Simulation summary

According to DFT-PBEsol, Hg$_2$Zn$_3$S$_5$(11-20) (space group #160) (thickness t = 3.9 Å) has a conduction band minimum below the vacuum level of 3.88 eV.

At the r²SCAN+rVV10 level, a two-dimensional crystal of WMoO$_6$ (space group #31) (1L) (remark: doubtful) shows a conduction band minimum below the vacuum level of 7.63 eV.

As measured, HfO2 (phase not stated) has an electron affinity of 2.7 eV. At the HSE06@PBE level, the (100) surface of HfO2 (space group P42/nmc) (5.4 Å film) shows a conduction band minimum below the vacuum level of 1.73 eV.

According to HSE06@PBE, SrCaF$_4$(11-20) (space group #166) (thickness t = 4.0 Å) has a conduction band minimum below the vacuum level of 1.03 eV.

According to HSEsol, Hg$_2$ZnTe$_3$(010) (space group #44) (thickness t = 13.8 Å) has a conduction band minimum below the vacuum level of 4.41 eV.

According to DFT (LDA), InScAl$_2$O$_6$(010) (space group #14) (thickness t = 7.7 Å) has a conduction band minimum below the vacuum level of 4.28 eV.

According to DFT (LDA), MgZnSe$_2$(11-20) (space group #160) (thickness t = 12.2 Å) has a conduction band minimum below the vacuum level of 4.04 eV.

At the PBE+D3(BJ) level, GaAlSb$_2$(11-20) (space group #160) (thickness t = 8.8 Å) shows a conduction band minimum below the vacuum level of 3.95 eV.

According to HSE06@PBE, a two-dimensional crystal of W$_2$MoS$_5$Se (space group #8) (1L) (remark: doubtful) has a conduction band minimum below the vacuum level of 3.59 eV.

At the DFT (r2SCAN) level, Tl$_4$V$_2$O$_7$(10-10) (space group #164) (thickness t = 5.3 Å) shows a conduction band minimum below the vacuum level of 3.19 eV.

According to HSE06@PBE, the (110) surface of Si2N2O (space group Cmc21) (18.9 Å film) has a conduction band minimum below the vacuum level of 2.38 eV.

At the PBE+D3(BJ) level, a two-dimensional crystal of Ti$_2$N$_2$ClBr (space group #25) (N = 3 layers) (remark: doubtful) shows a conduction band minimum below the vacuum level of 5.54 eV.

At the r²SCAN+D4 level, the (110) surface of ZnCdO2 (space group P4/mmm) (9.0 Å film) shows a conduction band minimum below the vacuum level of 4.35 eV.

At the hybrid DFT (HSE06) level, GaAlAsSb(11-20) (space group #160) (thickness t = 8.4 Å) shows a conduction band minimum below the vacuum level of 3.85 eV.

Measurements on InN (P63mc) find an electron affinity of 5.8 eV (approximate). According to HSEsol, wurtzite InN(10-10) (space group #186) (thickness t = 9.2 Å) has a conduction band minimum below the vacuum level of 4.68 eV.

According to PBE+D3(BJ), a film, in (001) orientation, of SnO$_2$ (thickness of about 8 Å, with substitution of the outermost Sn by Ge) has a conduction band minimum below the vacuum level of 6.86 eV.

According to DFT (LDA), NaBiSe$_2$(001) (space group #227) (thickness t = 15.1 Å) has a conduction band minimum below the vacuum level of 3.78 eV.

Experimentally, SiC (4H, P63mc) has an electron affinity of 3.7 eV. At the HSE03 level, SiC(11-20) (space group #187) (thickness t = 6.2 Å) shows a conduction band minimum below the vacuum level of 4.26 eV.

Measurements on PbTe (Fm-3m) find an electron affinity of 4.6 eV (photoemission). At the revPBE level, the (110) surface of rock-salt PbTe (space group Fm-3m) (11.6 Å film) shows a conduction band minimum below the vacuum level of 4.12 eV.

According to DFT-PBEsol, In$_2$GaN$_3$(11-20) (space group #156) (thickness t = 5.1 Å) has a conduction band minimum below the vacuum level of 4.58 eV.

According to DFT (LDA), a Si$_{\mathrm{As}}$ center (site 3 of 3) in a sheet of Ge$_2$AsP (11.1% Si doping) (remark: doubtful) has a conduction band minimum below the vacuum level of 5.31 eV.

In experiments on Al2O3 (phase not stated), the electron affinity is 1.35 eV. According to DFT-PBEsol, theta-Al$_2$O$_3$(100) (thickness t = 5.8 Å) has a conduction band minimum below the vacuum level of 2.65 eV.

At the HSE06@PBE level, the (010) surface of MgZnO2 (space group Pmc21) (5.6 Å film) shows a conduction band minimum below the vacuum level of 2.94 eV.

According to DFT-PBEsol, In$_3$As$_2$Sb(11-20) (space group #156) (thickness t = 4.4 Å) has a conduction band minimum below the vacuum level of 3.68 eV.